DFT results

| crystal | space group | case | experiment | method | remark | result |
|---|---|---|---|---|---|---|
| rhombohedral AlInSc2N4 | R-3m | ε_biax = +1.5% in the (0001) plane, all other strains zero | - | DFT-HSE06 | - | calculated energy band gap 2.55 eV |
| rhombohedral Al (aluminum) | R-3m | - | Al (Fm-3m): volume 16.41 Å³/atom (diffraction) | DFT-r2SCAN | - | V/N 23.4 Å³ per atom |
| MgPb2SnSe4 | C2/m | - | - | AM05 | doubtful: it includes the strain energy of another functional's geometry | E_f -0.65 eV atom⁻¹ |
| hexagonal LiO (lithium peroxide) | P-6m2 | +3% shear deformation between [0001] and [11-20] | unstrained LiO (P63/mmc): optical gap 3.0 eV (powder, 295 K, UV/Vis diffuse reflectance) | r²SCAN0 | - | calculated energy band gap 5.29 eV |